At the HSE06 level, RbNaAl2(CN2)4 (P21212) shows a computed bandgap of 4.57 eV.
At the DD-RSH-CAM with spin-orbit coupling level, KIn4(PF6)4Br (I4, No. 79) shows a computed bandgap of 6.66 eV.
According to DD-r2SCANH with spin-orbit coupling, Sn2GeO6 (P4_2/mnm, No. 136) has a computed bandgap of 4.07 eV.
At the GW (G0W0@r2SCAN) level, Th3P4-type Ti3N4 (I-43d) shows a computed bandgap of 0.95 eV. Experiment gives Ti3N4 (phase not stated) an optical gap of 0.93 eV.
At the HSE06 level, LiVRuSi (P4/nmm, No. 129) shows a computed bandgap of 0.00 eV.
At the r2SCANh level, Ti7SiO16 (R32, No. 155) shows a computed bandgap of 3.19 eV.
According to HSE06, MgO2 (Pa-3) has a computed bandgap of 6.56 eV. When MgO2 (Pa-3) is measured, the optical gap is 4.41 eV (nanostructure, UV-Vis absorption).
At the r2SCAN+rVV10 level, RbScS2 (P6_3/mmc, No. 194) shows a computed bandgap of 2.11 eV.
According to HSE06, NaCaSnBrCl4 (P2_1/c, No. 14) has a computed bandgap of 4.14 eV.
According to DD-r2SCANH, VOF3 (I4_1/a, No. 88) has a computed bandgap of 7.75 eV.
According to DD-r2SCANH with spin-orbit coupling, Zn3InPTe3 (R3m, No. 160) has a computed bandgap of 1.20 eV.
At the HSE06 level, YBiZrO4Cl2 (I4mm, No. 107) shows a computed bandgap of 4.09 eV.
According to r2SCAN+U, Na2NiTiO4 (P2/c, No. 13) has a computed bandgap of 3.32 eV.
At the HSEsol level, ZnGe4Te5 (P3m1, No. 156) shows a computed bandgap of 0.98 eV.
At the evGW0 level, MgInAlS4 (Imma) shows a computed bandgap of 2.65 eV.
At the HSE06 level, Cs2GeTe3 (C2/m) shows a computed bandgap of 1.56 eV.
At the HSE06+D3 level, GeSbTe (Pnna, No. 52) shows a computed bandgap of 0.62 eV.
At the r2SCAN+rVV10 level, Ag2Ti2VO6(PO4) (P2_1, No. 4) shows a computed bandgap of 1.90 eV.
According to HSE06, PbTeO4 (P2_1/c, No. 14) has a computed bandgap of 3.20 eV.
According to HSE06, Al32O47 (C2) has a computed bandgap of 4.84 eV.
At the r2SCAN level, Ca3LaSi4 (Pmm2, No. 25) shows a computed bandgap of 0.00 eV.
According to HSE06, Na2AuP (Cmcm, No. 63) has a computed bandgap of 0.77 eV.
According to HSE06, SrTa2O6 (C2/m, No. 12) has a computed bandgap of 5.83 eV. Measurements on SrTa2O6 (phase not stated) find a band gap of 4.4 eV (powder).
At the r2SCAN level, Mn2BiTe (P4/nmm, No. 129) shows a computed bandgap of 0.00 eV.
At the r2SCAN level, VCrPdAu (I-4m2, No. 119) shows a computed bandgap of 0.00 eV.
According to HSE06, BiCuSn2Se4 (R3m, No. 160) has a computed bandgap of 0.23 eV.
According to r2SCAN, HfZrTa2O9 (Pm) has a computed bandgap of 2.84 eV.
According to GW (G0W0@r2SCAN), BSO4F (R3, No. 146) has a computed bandgap of 11.31 eV.
At the HSE06 level, Sc2Ge2SeS4 (P-3m1) shows a computed bandgap of 1.35 eV.
At the HSE06 level, Ru16Ge7Si9 (R3) shows a computed bandgap of 0.62 eV.
At the HSE06 level, KMg2BiSe (P21/m) shows a computed bandgap of 1.90 eV.
At the HSE06+D3 level, CuZnAuSiTe4 (I-4, No. 82) shows a computed bandgap of 1.36 eV.